Computed values

With r2SCAN0, we obtain for KTiO(AsO4) (Pna21) a volume of 14.3 Å³/atom. Experiment gives it a volume of 14.57 Å³/atom (diffraction).

Calculations on thallium arsenic selenide (R3m) with rVV10 yield a volume of 30.3 Å³/atom. When it is measured, the volume is 28.50 Å³/atom (diffraction).

Calculations on dilithium hexafluorozirconate (P-31m) with r2SCAN+rVV10 yield a volume of 10.8 Å³/atom. Experimentally, Li2ZrF6 (P-31m) has a volume of 11.09 Å³/atom (diffraction).

With LAK, we obtain for orthorhombic lanthanum orthoferrite a volume of 12.5 Å³/atom. As measured, it has a volume of 12.10 Å³/atom (50 K, diffraction).

With vdW-DF-cx, we obtain for α-zirconium tungstate a volume of 17.8 Å³/atom. Measurements on it find a volume of 17.44 Å³/atom (diffraction).

Calculations on TlCr5Se8 (C2/m) with PBE+D3 (remark: D3 may have made this false) yield a volume of 21.0 Å³/atom. As measured, it has a volume of 20.76 Å³/atom (diffraction).

Calculations on Sn4As3 (R-3m) with DFT-PBE yield a volume of 26.1 Å³/atom. Experimentally, Sn4As3 (R-3m) has a volume of 24.76 Å³/atom (diffraction).

Calculations on orthorhombic lithium tetrahydroborate with revPBE (remark: it relaxed far from the starting structure) yield a volume of 9.8 Å³/atom.

Calculations on sylvanite AgAuTe4 with BLYP yield a volume of 34.2 Å³/atom. Measurements on it find a volume of 27.76 Å³/atom (diffraction).

Calculations on SiI4 (Pa-3) with r2SCAN+D3 yield a volume of 42.7 Å³/atom. When it is measured, the volume is 42.98 Å³/atom (diffraction).

Calculations on Ni2VGa (Fm-3m) with r2SCANh yield a volume of 11.8 Å³/atom. Experiment gives Ni2VGa (Fm-3m) a volume of 12.23 Å³/atom (diffraction).

Calculations on YSAG (yttrium scandium aluminium garnet) with revPBE yield a volume of 12.2 Å³/atom. Measurements on Y3Sc2Al3O12 (Ia-3d) find a volume of 11.55 Å³/atom (diffraction).